Calculated properties

At the LDA level, Ba2In2Se5 in Pbca shows a computed band gap of 1.3 eV.

According to r2SCAN0, GaKSe₄Sn in No. 23 (on the r2SCAN+rVV10 structure) has a computed band gap of 3.5 eV. In experiments on GaKSe4Sn (γ, cubic, Pa-3), the band gap is 2.1 eV.

According to LC-ωPBE, α-zirconium tungstate (on the r2SCAN structure) has a computed band gap of 10.7 eV. As measured, ZrW2O8 (P213) has a band gap of 4.0 eV.

According to G0W0 from HSE06, S₃SnTl₂ in No. 12 (on the r2SCAN+rVV10 structure) has a computed band gap of 2.0 eV. Measurements on it find a band gap of 1.44 eV (indirect).

At the LAK level, diamond-cubic Ge in Fd-3m shows a computed band gap of 0.2 eV.

At the QSGW with the vertex level, boron carbide in No. 8 (on the r2SCAN structure) shows a computed band gap of 4.2 eV. Measurements on B4C (R-3m) find a band gap of 2.09 eV (boron carbide, exact stoichiometry not stated; later revised value).

According to BEEF-vdW, cubic yttrium oxide in No. 206 has a computed band gap of 4.2 eV. When it is measured, the band gap is 5.5 eV.

According to revPBE+D3, tetragonal FeTe in P4/nmm has a computed band gap of 0.0 eV.

At the revPBE+D3 level, AlO₈Te₂V in No. 14 shows a computed band gap of 2.6 eV. In the lab, it shows a band gap of 2.9 eV (UV-vis diffuse reflectance).

According to PBE, green phase BaCuO₅Tm₂ (remark: 4f levels left out) has a computed band gap of 0.8 eV.

At the RPBE level, spinel silver tungstate shows a computed band gap of 1.8 eV. In the lab, it shows a band gap of 3.21 eV (powder, diffuse reflectance).

According to BLYP, Bi₄GeTe₇ in No. 164 (remark: it relaxed far from the starting structure) has a computed band gap of 0.7 eV. Experiment gives it a band gap of 0.21 eV (powder, temperature dependence of resistivity in the intrinsic region).

According to an optimally tuned hybrid with spin-orbit coupling, mercuric chloride in No. 62 (on the r2SCAN+rVV10 structure) has a computed band gap of 5.6 eV. When HgCl2 (Pnma) is measured, the band gap is 4.4 eV.

According to revPBE+D3, zinc-blende boron antimonide has a computed band gap of 0.7 eV.

According to r2SCAN0, cubic GeTe in Fm-3m has a computed band gap of 0.8 eV. Experimentally, GeTe (distorted rock salt, R3m) has a band gap of 0.6 eV.

According to HSE06, corrected for spin-orbit coupling, tetragonal BiOBr in P4/nmm has a computed band gap of 2.9 eV. In the lab, BiOBr (P4/nmm) shows a band gap of 2.8 eV (matlockite (PbFCl type), approximate).